Calculated properties

Zr2ZnN (space group R-3m) by HSE12s -> calculated energy band gap 0.00 eV
rhombohedral Sc2PN (space group R-3m) by DFT-HSE06 -> calculated energy band gap 0.00 eV
trigonal HfSnPtS6 (space group P3m1) by rVV10 -> calculated energy band gap 0.62 eV
Pb3Ge4 (space group R-3m) by DFT-HSE06 -> calculated energy band gap 0.00 eV
Ca2Ni4B4ON (space group Cmmm) by DFT (LDA) -> calculated energy band gap 0.00 eV
GeSn9 (space group R3m), +3% biaxial strain in the (0001) plane by HISS -> calculated energy band gap 0.00 eV
hexagonal YAgGa (space group P63/mmc) by DFT-HSE06 -> calculated energy band gap 0.00 eV
cubic K2HfTeO6 (space group Fm-3m), -1.2% uniaxial strain along [001] by DFT-r2SCAN -> calculated energy band gap 3.29 eV
orthorhombic Ti2NbRuAl4 (space group Pmmm) by TM -> calculated energy band gap 0.00 eV
tetragonal CsZn4P3 (space group P4/mmm) by WC -> calculated energy band gap 0.00 eV
tetragonal LiRbS (space group P42/mmc) by DSH -> calculated energy band gap 3.63 eV
tetragonal VPt3Zn2 (space group P4/mmm) by r2SCAN-L -> calculated energy band gap 0.00 eV
cubic Mo6RuCu (space group Pm-3) by BLYP -> calculated energy band gap 0.00 eV
cubic PdCuSn2 (space group Fm-3m) by DFT (LDA) -> calculated energy band gap 0.00 eV
tetragonal B3N2As (space group I-4m2), -3.6% uniaxial strain along [001], other dimensions held by DFT-HSE06 -> calculated energy band gap 1.82 eV
cubic ZrZnCuIn (space group F-43m) by HSE03 -> calculated energy band gap 0.00 eV
trigonal Ba3SrNb2O9 (space group P-3m1) by DFT-PBEsol -> calculated energy band gap 3.06 eV
Y2GeS (space group I-42d), on the lattice of In2GeS by DFT-r2SCAN -> calculated energy band gap 0.41 eV
SrBaSSe (space group R3m) by vdW-DF-cx -> calculated energy band gap 2.09 eV
tetragonal CaPdAlSi2 (space group I-4m2), +3.6% biaxial strain in the (100) plane, other dimensions held by DFT-HSE06 -> calculated energy band gap 0.00 eV
Ag4Zn2Si2Se3S5 (space group P1), +4.5% uniaxial strain along [100] by r2SCAN0 -> calculated energy band gap 3.31 eV
tetragonal LaVO4 by DFT-HSE06 -> calculated energy band gap 4.55 eV [observed: LaVO4 (monoclinic monazite, P21/c): band gap = 3.4 eV (powder, 300 K, diffuse reflectance)]
trigonal InGaAlP3 (space group P3m1) by DFT-PBEsol -> calculated energy band gap 1.08 eV
stannite Cu2CdGeSe4 (space group I-42m) by DFT-HSE06 -> calculated energy band gap 0.95 eV [observed: band gap = 1.2 eV (tetragonal stannite, single crystal, 300 K, optical absorption)]